DFT results

P3SbY4 (Cmmm) | GGA-PBEsol | lowest optical-branch frequency at the BZ center (negative for an imaginary mode) 95.94 cm⁻¹
Mn2MoPt (C2/m) | GGA-PBEsol | magnetic moment 0.46 Bohr magnetons per atom
AlF6RbSn (P1) | r²SCAN (remark: doubtful) | V/N 15.7 Å^3/atom
zinc dioxide (Pa-3), under biaxial strain of +1% in the (110) plane, other dimensions fixed | G0W0+BSE | binding energy E_b of the lowest-energy direct exciton 1.211 eV | refractive index at λ = 589 nm from the Bethe–Salpeter equation 1.834
ZrMo3CN3 (P3m1) | SevenNet-l3i5 (machine-learned potential) | Hill-averaged shear modulus G_H 105.8 GPa | aggregate Young's modulus Y (VRH) 288.7 GPa | C11 481.6 GPa | C12 296.0 GPa | C13 256.0 GPa | C33 632.8 GPa
anatase (titanium(IV) oxide), (001) in-plane biaxial strain of +1.6% | GGA-PBEsol | a-axis lattice constant 3.834 angstrom | cell parameter along the c axis 9.347 angstrom | ρ_calc 3.861 g cm⁻³ | mean nearest-neighbor separation 1.952 angstrom | shortest O–neighbor distance in the first coordination shell 1.952 angstrom | distance from oxygen to the furthest atom in its first coordination sphere 1.968 angstrom; vs expt.: unstrained TiO2 (anatase, I41/amd): a = 3.785, c = 9.514 Å, density = 3.9 g/cm³ (specific gravity)
CCa2Ge2Os2 (C2/m), [010], [001] shear strain component = +3.6% | r²SCAN | mean nearest-neighbor separation 2.263 angstrom | shortest Os–neighbor distance in the first coordination shell 1.867 angstrom | distance from osmium to the furthest atom in its first coordination sphere 1.867 angstrom
Mo2V2W (R-3m) | HSE (remark: doubtful: it includes the strain energy of another functional's geometry) | formation energy per atom -0.13 eV per atom
Pd3Ga2B (Pmm2) | r²SCAN | electronic density of states near the Fermi level (within about 0.2 eV) 0.316 states/eV per atom | ħω_p (directional average) 5.538 eV | direction-averaged resistivity scaling figure of merit (ρ_0λ) 12.25 10⁻¹⁶ Ω m²
Ag2AsPSr2 (P-6m2), at 4 gigapascals | optB86b-vdW | lowest optical-branch frequency at the BZ center (negative for an imaginary mode) 47.64 cm⁻¹
CoCuGaZn (F-43m) | HSE (remark: without LO-TO splitting) | highest optical phonon frequency at Γ 204 cm⁻¹
AlCoCuTa (Pmm2) | PBEsol+DMFT (remark: doubtful: differences from other cells or methods may come from unequal k-meshes, smearings or other settings) | quasiparticle mass enhancement factor m*/m_b 1.253
MgS3Zn2 (P3m1), same cell size and shape as MgCd2S3 | TASK | calculated energy band gap 3.39 eV
AgScY2 (P4/mmm) | GGA-PBEsol (remark: without LO-TO splitting) | highest optical phonon frequency at Γ 178 cm⁻¹
Cu6S8TaV (P-4m2) | r²SCAN | formation energy per atom -0.74 eV per atom
Au2Cu2Mo (P-3m1) | SevenNet-l3i5 (machine-learned potential) (remark: without LO-TO splitting) | highest optical phonon frequency at Γ 232 cm⁻¹
calcium monoaluminate (P21/m) | r²SCAN | a-axis lattice constant 5.560 angstrom | unit-cell parameter b 3.762 angstrom | cell parameter along the c axis 7.052 angstrom | ρ_calc 3.631 g cm⁻³ | mean nearest-neighbor separation 1.945 angstrom | interaxial angle β in the conventional cell 101.4 deg; vs expt.: a = 5.556, b = 3.763, c = 7.056 Å (on the paper's own axes); CaAl2O4 (monoclinic, P21/c): density = 2.98 g/cm³ (298 K)
SiZn2 (Fm-3m) | PET-OMAD-S (machine-learned potential) | formation energy per atom 0.10 eV per atom
GaGe2MgY (P3m1) | GGA-PBEsol | formation energy per atom -0.49 eV per atom
CdP3SbSi2Zn (P1), at 6 gigapascals | MACE-MPA-0 (machine-learned potential) | V/N 21.1 Å^3/atom
B2 PdAl (Pm-3m), +2.25% shear strain between [110] and [001] | r²SCAN | lowest optical-branch frequency at the BZ center (negative for an imaginary mode) 223.3 cm⁻¹
PbSn4 (I4/m) | HSE | calculated energy band gap 0.00 eV
BAlAs2 (Pmm2), +1.5% biaxial strain in the (001) plane | HSE (remark: without LO-TO splitting) | highest optical phonon frequency at Γ 633 cm⁻¹
dicopper sulfide (C2/m) | vdW-DF-C09 (remark: doubtful: it relaxed to a cell whose proportions differ from the given one's by over 8%) | V/N 13.9 Å^3/atom; vs expt.: Cu2S (P43212): volume = 15.02 Å³/atom (diffraction)